DFT results

[r²SCAN+U] ZnV2O6 (zinc metavanadate) (I41/amd): mass per unit volume = 2.11 g/cm^3; vs experimental value: ZnV2O6 (C2): density = 4350 kg/m³
[r²SCAN+rVV10] Cs2AgCuO4 (cesium silver copper oxide) (Amm2): bulk modulus B = 34 GPa
[DFT-PBE] CsNiCl3 (Pm-3m): site magnetic moment (max.) = 1.32 μ_B, Js = 0.00 T, energy by which FM order is favored over the best competing order = -304 meV per magnetic atom; vs experimental value: CsNiCl3 (P63/mmc): ordered moment = 0.9 μB (for Ni, neutron diffraction)
[r²SCAN+rVV10] Ba3Mn9Sb2As6 (I-4m2): E_f = -0.77 eV atom⁻¹
[DFT-PBE] Ta-Os-Ir-Zn compound TaOsIrZn (F-43m): theoretical band-gap energy = 0.00 eV
[DFT-r2SCAN] Nb-Ir-Zn-Ga compound Nb2IrZn2Ga (Cmcm): mass per unit volume = 10.68 g/cm^3, ΔE vs. competing phases = -2 meV per atom, E_coh per atom = 4.69 eV atom⁻¹, density of states at the Fermi level = 0.40 per eV per atom
[DFT-r2SCAN] Li2RuO3 (C2/m) (remark: the magnetic order is undecided): total magnetic moment per atom = 0.00 μB per atom
[r²SCAN+U] Sr2MnO2Cl2 (I4/mmm): E_f = -2.68 eV atom⁻¹